Q: What does MACE-MPA-0 (machine-learned potential) give for orthorhombic Hf₂NbVO₈ (space group Cmm2)?
A: The bulk elastic modulus is 190 GPa.

Experimentally, Pd (Fm-3m) has a bulk modulus of 180 GPa (fcc).
Task: estimate the rVV10 result for Pd (space group Fm-3m).
Answer: bulk elastic modulus 162 GPa

Q: What does MACE-MPA-0 (machine-learned potential) give for hexagonal CuMnP (space group P-62m) (remark: doubtful: it relaxed to a cell whose proportions differ from the given one's by over 8%)?
A: The bulk elastic modulus is 64 GPa.

Q: What does PET-OMat-S (machine-learned potential) give for monoclinic HfTiNb₂N₄ (space group P2/m)?
A: The bulk elastic modulus is 278 GPa.

Task: estimate the PET-MAD-S 1.6 (machine-learned potential) result for hexagonal HfZrN₂ (space group P-6m2).
Answer: bulk elastic modulus 224 GPa

Q: What does PBE give for InBN2 (space group P-4m2)?
A: The bulk elastic modulus is 204 GPa.

Q: What does PBEsol give for InGaAlN3 (space group P63mc)?
A: The bulk elastic modulus is 169 GPa.

Measurements on ZrN (Fm-3m) find a bulk modulus of 216 GPa (single crystal, from measured single-crystal elastic constants).
Task: estimate the PBE result for cubic zirconium nitride.
Answer: bulk elastic modulus 250 GPa

Q: What does PBEsol give for VTiC2 (space group P4/mmm)?
A: The bulk elastic modulus is 292 GPa.

Task: estimate the SevenNet-l3i5 (machine-learned potential) result for trigonal Ti₃Mo₃Al₂C₄ (space group P3m1).
Answer: bulk elastic modulus 189 GPa

Task: estimate the MACE-MPA-0 (machine-learned potential) result for tetragonal Fe₂PtCo₉ (space group P4/mmm).
Answer: bulk elastic modulus 176 GPa

Experiment gives TaC (Fm-3m) a bulk modulus of 283 GPa (rock salt, single crystal, from measured single-crystal elastic constants).
Q: What does RPBE give for rock-salt TaC (space group Fm-3m)?
A: The bulk elastic modulus is 316 GPa.

Q: What does MACE-MPA-0 (machine-learned potential) give for monoclinic Ag₉In₂Bi (space group P2/m) (remark: doubtful)?
A: The bulk elastic modulus is 67 GPa.

Q: What does PBEsol give for chalcopyrite magnesium silicon phosphide?
A: The bulk elastic modulus is 75 GPa.

In the lab, Ir (Fm-3m) shows a bulk modulus of 355 GPa (fcc, 300 K).
Task: estimate the LDA result for fcc Ir (space group Fm-3m).
Answer: bulk elastic modulus 406 GPa

Q: What does PBEsol give for cubic TiGeSi₄N₈ (space group F-43m)?
A: The bulk elastic modulus is 274 GPa.

In the lab, PbZr0.5Ti0.5O3 (alloy) shows a bulk modulus of 76 GPa (ceramic, sample possibly porous).
Q: What does PBEsol+U give for orthorhombic Pb₂ZrTiO₆ (PZT 50/50) (space group Pmm2) (input geometry: Pmm2, No. 25) (remark: doubtful: the cell is unstable against strain in DFT)?
A: The bulk elastic modulus is 112 GPa.

Task: estimate the Stillinger-Weber (force field) result for monoclinic Zn₂Hg₂SeTe₃ (space group Cm).
Answer: bulk elastic modulus 52 GPa

Q: What does MACE-MPA-0 (machine-learned potential) give for monoclinic Mo₂NbCN₂ (space group Pm)?
A: The bulk elastic modulus is 243 GPa.

Task: estimate the MACE-MPA-0 (machine-learned potential) result for orthorhombic Ca₃GeSe₄ (space group Pmmm).
Answer: bulk elastic modulus 50 GPa

When Ti (α (hcp), P63/mmc) is measured, the bulk modulus is 105.1 GPa.
Task: estimate the PBEsol result for Ti (space group Fm-3m).
Answer: bulk elastic modulus 114 GPa

Q: What does PET-OMat-S (machine-learned potential) give for tetragonal Ga₇AlSb₈ (space group P-4m2)?
A: The bulk elastic modulus is 46 GPa.

When Cu (Fm-3m) is measured, the bulk modulus is 137 GPa (fcc, 298 K).
Task: estimate the PBE result for cubic Cu (copper) (space group Fm-3m).
Answer: bulk elastic modulus 139 GPa

Q: What does LDA give for cubic Cd₃GaC (space group Pm-3m)?
A: The bulk elastic modulus is 81 GPa.

Task: estimate the LDA result for cubic SnSrTi₂O₆ (space group Fm-3m).
Answer: bulk elastic modulus 203 GPa

Q: What does MACE-MPA-0 (machine-learned potential) give for tetragonal TaW₂Nb₂ (space group I4/mmm)?
A: The bulk elastic modulus is 252 GPa.

Q: What does SevenNet-l3i5 (machine-learned potential) give for tetragonal TeMoO₆ (space group P4mm)?
A: The bulk elastic modulus is 144 GPa.

Q: What does Stillinger-Weber (force field) give for rhombohedral CdZn₄S₅ (space group R3m)?
A: The bulk elastic modulus is 79 GPa.

Q: What does PET-OMat-S (machine-learned potential) give for tetragonal PbFeO₂ (space group P4/mmm)?
A: The bulk elastic modulus is 101 GPa.

Q: What does PBEsol give for InGa2AlSb4 (space group R3m)?
A: The bulk elastic modulus is 49 GPa.

Q: What does MACE-MPA-0 (machine-learned potential) give for tetragonal InAuSb₂ (space group P-4m2)?
A: The bulk elastic modulus is 43 GPa.

Task: estimate the MACE-MPA-0 (machine-learned potential) result for orthorhombic Ag₅CuSn₂ (space group Pmm2).
Answer: bulk elastic modulus 68 GPa